Calculated properties

[DFT-PBEsol] AgGa₃ [Cmmm]: electronic density of states near the Fermi level (within about 0.2 eV) = 0.356 states/eV per atom, average electron speed at the Fermi level = 11.34 10⁵ m/s
[DFT-r2SCAN] AsNa₃S₄ [P4̄2₁c], (100) in-plane biaxial strain of +2.4%: calculated minimum vertical band gap = 1.886 eV
[PW91] Au₂Sc [I4/mmm]: calculated E_gap = 0.00 eV
[PET-OMAD-S (machine-learned potential)] ordered Sc₀.₅Ga₀.₅N [Imma]: E_form = -1.09 eV atom⁻¹
[DFT-PBEsol] TiO2 [P42/nmc] (remark: doubtful): directionally averaged hole effective mass (harmonic mean) = 1.238 mₑ [measured: TiO2 (anatase, I41/amd): hole mass = 0.8 m_e]
[AM05] LaLi₆Sb₄Y [P2/m], using the Li₆LaYBi₄ cell parameters: calculated E_gap = 0.00 eV
[revTPSS] rock-salt AsHo (remark: not the ground state): net magnetization = 1.98 μB per atom
[DFT-PBEsol] MgPb₂Te₄Zn [Pm], at a pressure of 3 GPa: volume = 27.2 Å³ per atom
[MACE-MPA-0 (machine-learned potential)] Mn₃O₆Te [R3]: arithmetic mean of the Voigt and Reuss shear moduli = 43.49 GPa, isotropic Young's modulus in the Voigt–Reuss–Hill (VRH) scheme = 118.2 GPa, elastic stiffness constant C11 = 238.0 GPa, elastic stiffness constant C12 = 138.3 GPa, elastic stiffness constant C13 = 88.55 GPa, elastic stiffness constant C33 = 178.9 GPa
[DFT-PBE] Fe [I4/mmm], (100) plane strained biaxially by -3%, remaining dimensions unchanged (remark: doubtful): E(ε) − E(0) = 34.06 meV per atom
[DFT-PBEsol] O₄TaW [Cmmm]: electronic density of states near the Fermi level (within about 0.2 eV) = 0.438 states/eV per atom
[GFN1-xTB (tight binding)] wurtzite AsGa [P6₃mc], uniaxial [0001] strain of -0.75% (remark: without LO-TO splitting): highest Γ-point phonon frequency = 217 1/cm [measured: AsGa (P63mc): highest zone-centre phonon = 267 cm⁻¹ (nanostructure, Raman scattering at room temperature)]
[DFT (LDA)] IrPdNi2Ge4 [Pm]: mean Ir-site bond distance (CN = 10) = 2.636 Å
[DFT-r2SCAN] HfTiO4 [P21/m] (remark: doubtful): directionally averaged hole effective mass (harmonic mean) = 1.526 mₑ
[DFT (LDA)] Ga₂Ge₂Te₅ [P3̄m1], using the Ge₂Sb₂Te₅ cell parameters: softest optical mode frequency at q = 0 (negative if unstable) = -76.76 1/cm
[DFT-PBEsol] NbW₃ [Cmmm]: density = 16.68 g/cm3, average nearest-neighbour interatomic distance = 2.724 Å, cell length a = 3.170 Å, b = 4.492 Å, cell length c = 9.008 Å, mean Nb-site bond distance (CN = 8) = 2.771 Å